PET-OMat-S (machine-learned potential) predicts that ordered FeGe$_{0.25}$Si$_{0.75}$ (space group R3) has a ΔE$_{f}$ of -0.38 eV/atom.
r2SCAN meta-GGA gives NbIr (space group Pmma) a ΔE$_{f}$ of -0.57 eV/atom.
r2SCAN meta-GGA predicts that Ge$_{3}$S$_{2}$Se (space group P$\bar{3}$m1) has a ΔE$_{f}$ of -0.15 eV/atom.
GGA-PBE predicts that Ga2Al3P4As (space group R3m) has a ΔE$_{f}$ of -0.51 eV/atom.
GGA-PBE predicts that Pb$_{2}$FeNbO$_{6}$ (space group Amm2) has a ΔE$_{f}$ of -1.72 eV/atom.
GGA-PBE gives InWO$_{3}$ (space group Pm$\bar{3}$m) (initial structure: R3c) a ΔE$_{f}$ of -1.62 eV/atom.
r2SCAN+rVV10 gives ordered CdTe$_{0.5}$Se$_{0.5}$ (space group P4mm) (remark: doubtful: it includes the strain energy of another functional's geometry) a ΔE$_{f}$ of -0.48 eV/atom.
GGA-PBEsol predicts that ordered Zn$_{0.5}$Cd$_{0.5}$Co$_{2}$O$_{4}$ (space group F$\bar{4}$3m) (remark: doubtful: it includes the strain energy of another functional's geometry) has a ΔE$_{f}$ of -1.15 eV/atom.
PBE+D3(BJ) gives ordered Mg$_{0.25}$Zn$_{0.75}$O (space group Imm2) (remark: doubtful: it includes the strain energy of another functional's geometry) a ΔE$_{f}$ of -1.71 eV/atom.
GGA-PBEsol gives Mo3Co3SnGeSi2 (space group Pm) a ΔE$_{f}$ of -0.15 eV/atom.
GGA-PBEsol gives ScTaO$_{4}$ (space group P$\bar{4}$m2) a ΔE$_{f}$ of -3.17 eV/atom.
MACE-MPA-0 (machine-learned potential) gives TaNbO$_{5}$ (space group P2/m) a ΔE$_{f}$ of -2.81 eV/atom.
GGA-PBE gives SnSiO4 (space group P63mc) (remark: doubtful) a ΔE$_{f}$ of -1.99 eV/atom.
GGA-PBEsol gives C15 NaPt$_{2}$ a ΔE$_{f}$ of -0.29 eV/atom.
GGA-PBE predicts that FeMn2Pt (space group Pmmm) (remark: not the ground state; doubtful: it includes the strain energy of another functional's geometry) has a ΔE$_{f}$ of -0.02 eV/atom.
PBE+U predicts that NiGa$_{2}$O$_{4}$ (space group Imma) has a ΔE$_{f}$ of -2.01 eV/atom.
GGA-PBEsol predicts that RuMn2Pd (space group P4/mmm) has a ΔE$_{f}$ of 0.00 eV/atom.
MACE-MPA-0 (machine-learned potential) gives InGaAlN3 (space group Cm) (Cm order with 57% unlike pairs) a ΔE$_{f}$ of -0.62 eV/atom.
PET-OMat-S (machine-learned potential) gives ordered CuInS$_{0.5}$Se$_{1.5}$ (space group C2) a ΔE$_{f}$ of -0.45 eV/atom.
r2SCAN+D4 gives Ga$_{3}$Al$_{2}$As$_{4}$Bi (space group R3m) a ΔE$_{f}$ of -0.37 eV/atom.
DFT-LDA gives Pt$_{2}$Sb$_{3}$ (space group P6$_{3}$/mmc) (remark: doubtful: it includes the strain energy of another functional's geometry) a ΔE$_{f}$ of -0.23 eV/atom.
SevenNet-l3i5 (machine-learned potential) gives Al$_{3}$Pt$_{2}$ (space group R$\bar{3}$m) a ΔE$_{f}$ of -0.41 eV/atom. In experiments on Al3Pt2 (P-3m1), the formation enthalpy is -475 kJ/mol (quoted from the de Boer and Pretorius compilations).
GGA-PBE predicts that LaGa3Te4 (space group I422) has a ΔE$_{f}$ of -0.57 eV/atom.
GGA-PBE gives CuPt-ordered InAs$_{0.5}$Sb$_{0.5}$ a ΔE$_{f}$ of -0.16 eV/atom.
PET-OMat-S (machine-learned potential) gives TiNbC$_{2}$ (space group P4/mmm) a ΔE$_{f}$ of -0.73 eV/atom.
SevenNet-0 (machine-learned potential) gives ordered Nb$_{0.5}$Ta$_{1.5}$CrC$_{3}$ (space group P3) a ΔE$_{f}$ of 0.03 eV/atom.
DFT-LDA predicts that VNbO$_{4}$ (space group Cm) (remark: doubtful: it includes the strain energy of another functional's geometry) has a ΔE$_{f}$ of -2.89 eV/atom.
GGA-PBE predicts that La2MnVO6 (space group Fm-3m) (remark: not the ground state) has a ΔE$_{f}$ of -2.66 eV/atom.
DFT-LDA gives ordered GaSe$_{0.5}$S$_{0.5}$ (space group P$\bar{6}$m2) a ΔE$_{f}$ of -0.66 eV/atom.
WC gives Y$_{2}$AlP$_{3}$ (space group P$\bar{6}$m2) (remark: doubtful: it includes the strain energy of another functional's geometry) a ΔE$_{f}$ of -1.04 eV/atom.
optB88-vdW gives Sn5S7Se3 (space group P3m1) (remark: doubtful: it includes the strain energy of another functional's geometry) a ΔE$_{f}$ of -0.53 eV/atom.
WC predicts that half-Heusler MgAuSn (space group F-43m) has a ΔE$_{f}$ of -0.50 eV/atom.